Q: What does DFT (r2SCAN) give for ordered Sn<sub>0.2</sub>Ge<sub>0.2</sub>Si<sub>0.6</sub> (space group R3m, no. 160) (remark: doubtful)?
A: The lattice thermal conductivity along the c axis at 300 K is 22.66 W/(m K).

Q: What does DFT (PBEsol) give for InGaAlN<sub>3</sub> (space group P6<sub>3</sub>mc, no. 186) (remark: doubtful: two programs disagree under PBEsol)?
A: The lattice thermal conductivity along the c axis at 300 K is 41.81 W/(m K).

Task: estimate the DFT (PBEsol) result for ordered ZnS<sub>0.4</sub>Se<sub>0.2</sub>Te<sub>0.4</sub> (space group R3m, no. 160) (remark: doubtful).
Answer: lattice thermal conductivity along the c axis at 300 K 5.369 W/(m K)

Q: What does rev-vdW-DF2 give for 1T-HfS2 (space group P-3m1) (remark: doubtful: two programs disagree under rev-vdW-DF2)?
A: The lattice thermal conductivity along the c axis at 300 K is 3.239 W/(m K).

Q: What does DFT (r2SCAN) give for Cd<sub>2</sub>ZnSeTe<sub>2</sub> (space group P3m1, no. 156) (remark: doubtful)?
A: The lattice thermal conductivity along the c axis at 300 K is 4.452 W/(m K).

Task: estimate the DFT (r2SCAN) result for MgCd2Hg3Te6 (space group P3m1) (remark: doubtful).
Answer: lattice thermal conductivity along the c axis at 300 K 1.023 W/(m K)

Task: estimate the DFT (r2SCAN) result for MgZnO2 (space group P4/mmm) (1 + 1 superlattice) (remark: doubtful: two programs disagree under PBEsol).
Answer: lattice thermal conductivity along the c axis at 300 K 19.58 W/(m K)

Q: What does DFT (PBEsol) give for BeGeSb<sub>2</sub> (space group I-42d, no. 122) (remark: doubtful)?
A: The lattice thermal conductivity along the c axis at 300 K is 31.99 W/(m K).

Q: What does DFT (PBEsol) give for KNa<sub>2</sub>CuO<sub>2</sub> (space group I4/mmm, no. 139) (remark: doubtful)?
A: The lattice thermal conductivity along the c axis at 300 K is 1.818 W/(m K).

Task: estimate the DFT (r2SCAN) result for AgTl<sub>3</sub>P<sub>2</sub>Se<sub>2</sub> (space group P-4m2, no. 115) (remark: doubtful: two programs disagree under PBEsol).
Answer: lattice thermal conductivity along the c axis at 300 K 1.440 W/(m K)

Task: estimate the DFT (PBEsol) result for GeSi2 (space group P-3m1) (+3% biaxial strain in the (0001) plane) (remark: doubtful: two programs disagree under PBEsol).
Answer: lattice thermal conductivity along the c axis at 300 K 45.07 W/(m K)

Task: estimate the r2SCAN+D3(BJ) result for AlTe (space group R3m, no. 160) (remark: doubtful: two programs disagree under rev-vdW-DF2).
Answer: lattice thermal conductivity along the c axis at 300 K 1.533 W/(m K)

When LiGaO2 (Pna21) is measured, the thermal conductivity is 17 W/(m K) (single crystal, 295 K, 3-omega).
Task: estimate the DFT (PBEsol) result for LiGaO2 (space group I41/amd) (remark: doubtful: two programs disagree under PBEsol).
Answer: lattice thermal conductivity along the c axis at 300 K 8.551 W/(m K)

Q: What does DFT (PBEsol) give for LaYO<sub>2</sub>Te (space group I4mm, no. 107) (remark: doubtful)?
A: The lattice thermal conductivity along the c axis at 300 K is 3.263 W/(m K) and the birefringence (extraordinary less ordinary index) is -0.308.

Q: What does DFT (PBEsol) give for GaAl<sub>2</sub>N<sub>3</sub> (space group I4/mmm, no. 139) (remark: doubtful)?
A: The lattice thermal conductivity along the c axis at 300 K is 20.09 W/(m K).

In the lab, unstrained MoTe2 (P63/mmc) shows a thermal conductivity of 2.5 W/(m K) (single crystal, along c, 300 K, TDTR).
Task: estimate the r2SCAN+rVV10 result for 2H-MoTe<sub>2</sub> (+1% [11-20] uniaxial strain) (remark: doubtful: the differences between the cells may be largely numerical noise or rounding).
Answer: lattice thermal conductivity along the c axis at 300 K 2.308 W/(m K)